Calculated properties

According to PBEsol, NbAl5 in P6_322, #182 has a crystal density of 3.927 g/cc, an average distance from each atom to its closest neighbor of 2.788 Å, a lattice constant a of 4.980 Å, a c lattice constant of 8.969 Å and a Nb–neighbour distance averaged over the 12 closest atoms of 2.831 Å.
According to PBE, ordered CoNiSi0.5Ge1.5 in Pm, #6 (superlattice with 1/1 periodicity) has a crystal density of 7.604 g/cc, an average distance from each atom to its closest neighbor of 2.328 Å, a lattice constant a of 5.293 Å, a unit cell dimension b of 3.365 Å, a c lattice constant of 5.900 Å and an angle between the a and c axes of the conventional cell of 90.01 deg.
According to PBE, TiTaMo2 in C2/m, #12 has a crystal density of 10.61 g/cc, an average distance from each atom to its closest neighbor of 2.725 Å, a lattice constant a of 5.654 Å, a unit cell dimension b of 8.821 Å, a c lattice constant of 2.830 Å and an angle between the a and c axes of the conventional cell of 111.1 deg.
At the PBE level, ordered AlSb0.5As0.5 in Pmn2_1, #31 (superlattice with 2/2 periodicity) shows a crystal density of 3.895 g/cc, an average distance from each atom to its closest neighbor of 2.533 Å, a lattice constant a of 4.232 Å, a unit cell dimension b of 8.479 Å, a c lattice constant of 5.956 Å and a Sb–neighbour distance averaged over the 4 closest atoms of 2.673 Å.
According to PBEsol, lonsdaleite silicon has a crystal density of 2.319 g/cc, an average distance from each atom to its closest neighbor of 2.351 Å, a lattice constant a of 3.830 Å, a c lattice constant of 6.332 Å and a Si–neighbour distance averaged over the 4 closest atoms of 2.355 Å. Experiment gives Si (P63/mmc) a = 3.8, c = 6.28 Å (δ-Si, α-La type, decompressed from β-Si). Experiment gives Si (diamond, Fd-3m) a density of 2.32 g/cm³ (293 K).
According to PBEsol, Pd2AgSn in Fm-3m, #225 has a crystal density of 11.17 g/cc, an average distance from each atom to its closest neighbor of 2.768 Å, a lattice constant a of 6.392 Å and a Pd–neighbour distance averaged over the 8 closest atoms of 2.768 Å.
At the PBE level, Hf2CN in P4/nmm, #129 (superlattice with 4/4 periodicity) shows a crystal density of 13.12 g/cc, an average distance from each atom to its closest neighbor of 2.266 Å, a lattice constant a of 3.244 Å, a c lattice constant of 18.42 Å, a N–neighbour distance averaged over the 6 closest atoms of 2.297 Å and a C–neighbour distance averaged over the 6 closest atoms of 2.298 Å.
According to PBE+D3(BJ), 3R-molybdenum diselenide in R3m, #160 has a crystal density of 7.135 g/cc, an average distance from each atom to its closest neighbor of 2.528 Å, a lattice constant a of 3.284 Å, a c lattice constant of 18.98 Å and a Se–neighbour distance averaged over the 3 closest atoms of 2.528 Å. In experiments on MoSe2 (R3m), a = 3.292, c = 19.392 Å (3-layer polytype, powder). In experiments on MoSe2 (2H, P63/mmc), the density is 6.9 g/cm³.
According to PBE+D3(BJ), HfWS2Se2 in P3m1, #156 (superlattice with 1/1 periodicity) has a crystal density of 7.888 g/cc, an average distance from each atom to its closest neighbor of 2.519 Å, a lattice constant a of 3.385 Å, a c lattice constant of 12.40 Å, a W–neighbour distance averaged over the 6 closest atoms of 2.508 Å and a Hf–neighbour distance averaged over the 6 closest atoms of 2.573 Å.
According to PBE+D3(BJ), ordered WS1.5Se0.5 in P3m1, #156 has a crystal density of 8.352 g/cc, an average distance from each atom to its closest neighbor of 2.430 Å, a lattice constant a of 3.184 Å, a c lattice constant of 12.29 Å and a W–neighbour distance averaged over the 6 closest atoms of 2.440 Å.
According to r2SCAN, ordered In0.5Al0.25Ga0.25Sb in Pm, #6 (superlattice with 1/1 periodicity) has a crystal density of 5.252 g/cc, an average distance from each atom to its closest neighbor of 2.708 Å, a lattice constant a of 7.779 Å, a unit cell dimension b of 4.497 Å, a c lattice constant of 7.789 Å and an angle between the a and c axes of the conventional cell of 109.3 deg.
According to PBEsol, CsRbSe in P4/mmm, #123 (superlattice with 4/4 periodicity) has a crystal density of 3.677 g/cc, an average distance from each atom to its closest neighbor of 3.514 Å, a lattice constant a of 5.743 Å, a c lattice constant of 32.56 Å, a Rb–neighbour distance averaged over the 4 closest atoms of 3.473 Å and a Cs–neighbour distance averaged over the 4 closest atoms of 3.568 Å.
At the PBEsol level, ordered Zn0.5Cd0.5Se0.5Te0.5 in P3m1, #156 (superlattice with 4/4 periodicity) shows a crystal density of 5.717 g/cc, an average distance from each atom to its closest neighbor of 2.575 Å, a lattice constant a of 4.270 Å, a c lattice constant of 28.29 Å, a Cd–neighbour distance averaged over the 4 closest atoms of 2.686 Å and a Zn–neighbour distance averaged over the 4 closest atoms of 2.577 Å.
At the PBEsol level, Ti2TaVMo2 in Pmma, #51 (superlattice with 2/2 periodicity) shows a crystal density of 8.996 g/cc, an average distance from each atom to its closest neighbor of 2.680 Å, a lattice constant a of 5.031 Å, a unit cell dimension b of 5.273 Å, a c lattice constant of 7.229 Å and a Ta–neighbour distance averaged over the 16 closest atoms of 3.057 Å.
According to PBEsol, ordered In0.5Ga0.5AlO3 in Cm, #8 (superlattice with 1/1 periodicity) has a crystal density of 5.140 g/cc, an average distance from each atom to its closest neighbor of 1.848 Å, a lattice constant a of 12.30 Å, a unit cell dimension b of 3.065 Å, a c lattice constant of 5.892 Å and an angle between the a and c axes of the conventional cell of 103.3 deg.
At the PBE level, Zn3Cd3S2Se2Te2 in Pm, #6 (superlattice with 1/1 periodicity) shows a crystal density of 5.141 g/cc, an average distance from each atom to its closest neighbor of 2.507 Å, a lattice constant a of 6.049 Å, a unit cell dimension b of 4.241 Å, a c lattice constant of 12.72 Å and an angle between the a and c axes of the conventional cell of 90.02 deg.
At the r2SCAN level, ordered ZnTe0.5S0.5 in Cm, #8 shows a crystal density of 5.055 g/cc, an average distance from each atom to its closest neighbor of 2.426 Å, a lattice constant a of 15.08 Å, a unit cell dimension b of 4.076 Å, a c lattice constant of 7.011 Å and an angle between the a and c axes of the conventional cell of 117.7 deg.
According to PBE, HfMgZn4 in Pmma, #51 (superlattice with 2/2 periodicity) has a crystal density of 7.751 g/cc, an average distance from each atom to its closest neighbor of 2.712 Å, a lattice constant a of 5.259 Å, a unit cell dimension b of 5.186 Å, a c lattice constant of 7.296 Å and a Mg–neighbour distance averaged over the 16 closest atoms of 3.095 Å.
According to PBEsol, Zr4S4SeTe3 in Cm has a crystal density of 5.192 g/cc, an average distance from each atom to its closest neighbor of 2.638 Å, a lattice constant a of 12.65 Å, a unit cell dimension b of 7.946 Å, a c lattice constant of 7.456 Å and an angle between the a and c axes of the conventional cell of 125.5 deg.
According to PBEsol, Fe2Co2NiPd in P3m1, #156 (superlattice with 1/1 periodicity) has a crystal density of 9.475 g/cc, an average distance from each atom to its closest neighbor of 2.476 Å, a lattice constant a of 2.549 Å, a c lattice constant of 12.30 Å, a Ni–neighbour distance averaged over the 12 closest atoms of 2.507 Å and a Pd–neighbour distance averaged over the 12 closest atoms of 2.595 Å.
At the LDA level, ordered In0.25Ga0.25Al0.5P in Pm, #6 (superlattice with 1/1 periodicity) shows a crystal density of 3.566 g/cc, an average distance from each atom to its closest neighbor of 2.365 Å, a lattice constant a of 6.418 Å, a unit cell dimension b of 3.896 Å, a c lattice constant of 6.749 Å and an angle between the a and c axes of the conventional cell of 90.10 deg.
According to PBE, PdNiSTe in P3m1 has a crystal density of 7.577 g/cc, an average distance from each atom to its closest neighbor of 2.540 Å, a lattice constant a of 3.842 Å, a c lattice constant of 5.567 Å and a S–neighbour distance averaged over the 6 closest atoms of 2.593 Å.
At the rVV10 level, ZrWSSe3 in P3m1, #156 (superlattice with 4/4 periodicity) shows a crystal density of 6.588 g/cc, an average distance from each atom to its closest neighbor of 2.610 Å, a lattice constant a of 3.501 Å, a c lattice constant of 51.67 Å, a Zr–neighbour distance averaged over the 6 closest atoms of 2.660 Å and a W–neighbour distance averaged over the 6 closest atoms of 2.583 Å.
At the PBEsol level, ordered YNbN2Se0.5S0.5 in P3m1, #156 (superlattice with 2/2 periodicity) shows a crystal density of 5.910 g/cc, an average distance from each atom to its closest neighbor of 2.197 Å, a lattice constant a of 3.653 Å, a c lattice constant of 25.81 Å, a S–neighbour distance averaged over the 6 closest atoms of 2.803 Å and a Se–neighbour distance averaged over the 6 closest atoms of 2.902 Å.